{"compound": "MoW2GeSi5", "space_group": "Cm, monoclinic", "system": "+3% uniaxial strain along [001]", "method": "r2SCAN meta-GGA", "calculated bandgap [eV]": 0.00}
{"compound": "BiAlPAs", "space_group": "P3m1", "method": "GGA-PBE", "lowest zone-center optical phonon frequency (negative if imaginary) [cm-1]": 40.53}
{"compound": "Ge3Si3N8", "space_group": "R3, rhombohedral", "system": "+2% biaxial strain in the (10-10) plane, other dimensions held", "method": "GGA-PBEsol", "remark": "doubtful", "hole effective mass (harmonic mean over directions) [mₑ]": 1.270, "ΔE vs. the undeformed cell [meV/atom]": 13.82}
{"compound": "Zn5Se2Te3", "space_group": "R3m", "method": "GGA-PBE", "calculated minimum vertical band gap [eV]": 0.507}
{"compound": "SnReSe4", "space_group": "P-6m2", "method": "PBE+D3(BJ)", "volume [Å³/atom]": 22.3}
{"compound": "Nb8AsP7", "space_group": "C2", "system": "-0.75% biaxial strain in the (001) plane", "method": "GGA-PBE", "ΔE vs. the undeformed cell [meV/atom]": 2.673, "⟨σ_∥⟩ (tension positive) [GPa]": -3.277}
{"compound": "Rb3BiCl6", "space_group": "Fm-3m", "system": "on the lattice of Cs3BiCl6", "method": "HSE06@PBE", "calculated bandgap [eV]": 4.90}
{"compound": "SnIn4Ag2", "space_group": "I4mm, tetragonal", "system": "+1.6% biaxial strain in the (100) plane", "method": "GGA-PBEsol", "volume [Å³/atom]": 23.1}
{"compound": "MoHfS3Te", "space_group": "P3m1, trigonal", "method": "PBE+D3(BJ)", "ρ [g cm⁻³]": 6.780, "⟨d_NN⟩ [Å]": 2.532, "a-axis length [Å]": 3.322, "length of lattice vector c [Å]": 12.77, "avg. NN distance at the Hf site (3 neighbors) [Å]": 2.467}
{"compound": "Au8S", "space_group": "F-43m", "method": "GGA-PBEsol", "average DOS within approximately ±0.2 eV of the Fermi level [states/eV per atom]": 0.161, "relative energy E_rel (reference: Immm structure) [meV/atom]": 67.26}
{"compound": "TlScS2", "space_group": "P63/mmc, hexagonal", "system": "+1.8% shear strain between [0001] and [1-100]", "method": "r2SCAN meta-GGA", "calculated bandgap [eV]": 1.19, "expt.": "unstrained TlScS2 (P63/mmc): band gap = 1.51 eV (optical)"}
{"compound": "Nb3Ta3C2N4", "space_group": "Cm, monoclinic", "system": "at 7.5 GPa", "method": "GGA-PBE", "average DOS within approximately ±0.4 eV of the Fermi level [states/eV per atom]": 0.327}
{"compound": "famatinite-type AlGa3As4", "method": "GFN1-xTB (tight binding)", "remark": "without LO-TO splitting", "ω_max(Γ) [cm-1]": 323}
{"compound": "GaVC2", "space_group": "P63mc", "method": "GGA-PBE", "E_form [eV/atom]": 0.42}
{"compound": "magnesium metatitanate", "space_group": "I4/mcm, tetragonal", "method": "rigid-ion Morse (force field)", "volume [Å³/atom]": 10.6, "expt.": "MgTiO3 (R-3): volume = 10.26 Å³/atom (diffraction)"}
{"compound": "CoNb", "space_group": "Pm-3m, cubic", "method": "DFT-LDA", "volume [Å³/atom]": 13.5}
{"compound": "ZrSnO3", "space_group": "R3m, rhombohedral", "system": "-0.5% biaxial strain in the (0001) plane", "method": "PBE+D3(BJ)-ATM", "low-frequency dielectric constant": 26.6}
{"compound": "post-perovskite MgGeO3", "space_group": "Cmcm", "method": "RPBE", "remark": "doubtful: it includes the strain energy of another functional's geometry", "E_form [eV/atom]": -1.78, "expt.": "MgGeO3 (phase not stated): formation enthalpy = -1208.3 kJ/mol, or -2.5046 eV/atom (298 K)"}
{"compound": "GaN", "space_group": "P63/mmc", "method": "PBE0@PBE", "calculated bandgap [eV]": 3.22, "expt.": "GaN (phase not stated): band gap = 3.4 eV (direct, approximate)"}
{"compound": "AlB3N2P2", "space_group": "P3m1", "system": "-2.4% biaxial strain in the (0001) plane", "method": "GFN1-xTB (tight binding)", "volume [Å³/atom]": 10.4}
{"compound": "Mo2Ta3", "space_group": "Fmmm, orthorhombic", "method": "TPSS", "average DOS within approximately ±0.2 eV of the Fermi level [states/eV per atom]": 0.816}
{"compound": "Mg2Zn2SeTe3", "space_group": "Pm", "method": "DFT-LDA", "hole effective mass (harmonic mean over directions) [mₑ]": 0.262}
{"compound": "cubic LaAlO3", "space_group": "Pm-3m", "system": "-3% uniaxial strain along [110]", "method": "WC", "effective mass of electrons [mₑ]": 0.53}
{"compound": "Cr4NiMn7O16", "space_group": "C222, orthorhombic", "method": "PBE+U", "E_form [eV/atom]": -2.10}
{"compound": "Pb2BiTaO6", "space_group": "Amm2", "system": "-0.5% biaxial strain in the (001) plane", "method": "HSE06@PBE", "remark": "doubtful: the step to a band edge, which was taken from another method's bands, may not hold here", "calculated bandgap [eV]": 2.35}
{"compound": "Ti4CN3", "space_group": "R-3m, rhombohedral", "system": "+1.5% biaxial strain in the (0001) plane", "method": "GGA-PBEsol", "lattice strain perpendicular to the (0001) planes [%]": -0.936}
{"compound": "Nb2TaN3", "space_group": "P-6m2, hexagonal", "system": "-2% uniaxial strain along [11-20]", "method": "MACE-MPA-0 (machine-learned potential)", "ΔE vs. the undeformed cell [meV/atom]": 7.222, "applied uniaxial stress (σ > 0 for tension) [GPa]": -10.63}
{"compound": "Zn4Te2SSe", "space_group": "Amm2, orthorhombic", "system": "at 2 GPa", "method": "GGA-PBEsol", "effective mass of electrons [mₑ]": 0.12}
{"compound": "BeLa2As2Te", "space_group": "P-6m2", "method": "r2SCAN meta-GGA", "volume [Å³/atom]": 34.0}
{"compound": "IrPdNi2Si4", "space_group": "Pm", "method": "r2SCAN meta-GGA", "average DOS within approximately ±0.2 eV of the Fermi level [states/eV per atom]": 0.261}
{"compound": "AlSc2GaB2N6", "space_group": "Cm, monoclinic", "system": "+1% uniaxial strain along [100]", "method": "GGA-PBE", "ΔE vs. the undeformed cell [meV/atom]": 0.552, "applied uniaxial stress (σ > 0 for tension) [GPa]": 1.831}
{"compound": "Ga2Al3BAs6", "space_group": "P3m1", "method": "GGA-PBE", "ρ [g cm⁻³]": 4.269, "⟨d_NN⟩ [Å]": 2.383, "a-axis length [Å]": 3.946, "length of lattice vector c [Å]": 19.64, "mean first-shell distance ⟨R⟩ for the As site [Å]": 2.428}